## double perovskite Cs2NaInF6
HSE results
cell volume per atom: 18.1 Å3/atom
experiment: volume = 17.65 Å³/atom (diffraction)

## orthorhombic intermetallic Nb4Au (Fmmm, no. 69)
GGA-PBEsol results
cell volume per atom: 17.3 Å3/atom

## rhombohedral Ga2Al2P3Sb (R3m, no. 160), shear strain of +4.5% between the [0001] and [1-100] directions
HLE17 results
calculated Eg (direct): 0.396 eV

## Ni9CdIn2 (P-3m1), on the lattice of Pt9CdIn2
GGA-PBEsol results
lowest zone-center optical phonon frequency (negative if imaginary): -62.65 1/cm

## CsLiTeCl6 (P312), at 6 GPa
LDA results
calculated Eg (direct): 2.113 eV

## cubic intermetallic PdAg (Pm-3m, no. 221)
EAM (force field) results
cell volume per atom: 16.0 Å3/atom

## InAlWO6 (P-31c)
r²SCAN results
effective mass of electrons: 1.03 m₀

## SrRu2GeAs (I4mm), +1% biaxial strain in the (001) plane
HSE results
N(E) within ~0.2 eV of EF: 0.362 states/eV per atom
E_strained − E_unstrained: 2.924 meV per atom
average of the two in-plane principal stresses (tension taken as positive): 2.537 GPa

## orthorhombic SnCGeSi5 (Pmm2, no. 25), shear strain of +4.5% between the [001] and [010] directions
GFN1-xTB (tight binding) results
remark: without LO-TO splitting
highest phonon wavenumber at q = 0 (without LO–TO splitting): 604 1/cm

## orthorhombic magnesium aluminum oxide (Imma, no. 74)
GGA-PBEsol results
energy difference ΔE with respect to the Fd-3m phase: 49.83 meV per atom

## Li2GeSe3 (Imm2)
PET-MAD-S 1.6 (machine-learned potential) results
GH: 11.02 GPa
Hill-averaged Young's modulus: 29.55 GPa
ν_VRH: 0.341
polycrystalline P-wave velocity: 3.471 km/s
transverse sound velocity vt of the polycrystalline aggregate: 1.707 km/s
Debye temperature derived from elastic moduli: 198.8 K

## vacancy-ordered double perovskite rubidium hexachlorozirconate
RS-DDH results
calculated Eg (direct): 6.535 eV